Calculated properties

spinel cadmium indate in Fd-3m (+2.25% biaxial strain in the (110) plane) was studied in PET-OMat-S (machine-learned potential), where its atomic volume equals 14.9 Å^3/atom. In the lab, unstrained CdIn2O4 (Fd-3m) shows a volume of 13.75 Å³/atom (diffraction).

ordered Ge<sub>2.5</sub>Si<sub>0.5</sub>N<sub>4</sub> in I-4 was studied in DFT-PBE, where its calculated E<sub>g</sub> (direct) equals 2.360 eV.

Within PET-OMAD-S+D3(BJ) (machine-learned potential), ordered W<sub>0.25</sub>Mo<sub>0.75</sub>S<sub>2</sub> in Cm (-1% uniaxial strain along [010]) is found to have a strain energy of 1.204 meV atom⁻¹ and a stress along the uniaxial loading direction (positive for tension) of -2.368 GPa.

Within PET-OMat-S (machine-learned potential), Ga4PAs3 in Pc (+1% biaxial strain in the (010) plane) is found to have a strain energy of 2.069 meV atom⁻¹ and a half-trace of the in-plane stress tensor (compression negative) of 1.392 GPa.

Cu2ZnHfSe4 in I-4 (+1% uniaxial strain along [001]) was studied in DFT-PBEsol, where its atomic volume equals 22.4 Å^3/atom.

1T-Li<sub>2</sub>MnO<sub>2</sub> was studied in DFT-PBEsol, where its atomic volume equals 9.1 Å^3/atom. In experiments on it, the volume is 9.38 Å³/atom (diffraction).

Nb<sub>4</sub>Co<sub>7</sub>Cu in P2/m (+1.5% uniaxial strain along [001]) was studied in DFT-PBEsol, where its calculated band-gap energy equals 0.00 eV.

Within MACE-MPA-0 (machine-learned potential), In<sub>3</sub>GaAl<sub>2</sub>N<sub>6</sub> in Cm is found to have a lowest zone-center optical phonon frequency (negative if imaginary) of 81.12 cm⁻¹.

Within GW (G0W0@PBE), CdZnSSe in P3m1 (at 6 GPa) is found to have a calculated E<sub>g</sub> (direct) of 1.728 eV. In the lab, Cd0.5Zn0.5S0.5Se0.5 (wurtzite, P63mc) shows a band gap of 2.45 eV (film, 300 K, optical transmission).

Within PBE+D3(BJ), Hf<sub>4</sub>PtS<sub>2</sub>Se<sub>8</sub> in P3m1 is found to have a heat of formation of -1.20 eV atom⁻¹.

Within DFT-PBEsol, WS<sub>3</sub> (tungsten trisulfide) in P6/mmm is found to have a bulk modulus B of 79 GPa.

Within DFT-PBE, WMoCu₃Al₃ in Pmm2, No. 25 is found to have an atomic volume of 14.1 Å^3/atom.

Within DFT-r2SCAN, TaVO5 in Pm (on the lattice of TaNbO5) is found to have a harmonic average of the effective mass of holes over crystal directions of 2.690 m₀.

ordered GaP<sub>0.5</sub>As<sub>0.5</sub> in R3m (on the lattice of In2PAs) was studied in DFT-PBE, where its lowest zone-center optical phonon frequency (negative if imaginary) equals 74.05 cm⁻¹.

Within DFT-PBEsol, TiNbN<sub>2</sub> in P4/mmm is found to have a near-Fermi-level density of states (DOS, window half-width ≈ 0.2 eV) of 0.466 states/eV per atom and a ΔE (vs. Pmm2 phase) of -108.4 meV atom⁻¹.

SrPbNd<sub>4</sub>O<sub>8</sub> in Amm2 was studied in DFT-PBE, where its lattice parameter along the a axis equals 11.45 Å, its lattice constant b equals 3.522 Å, its lattice parameter c equals 11.64 Å, its density equals 7.074 g/cm³, its nearest-neighbor distance averaged over all atoms equals 2.361 Å and its shortest Pb–neighbor distance in the first coordination shell equals 2.394 Å.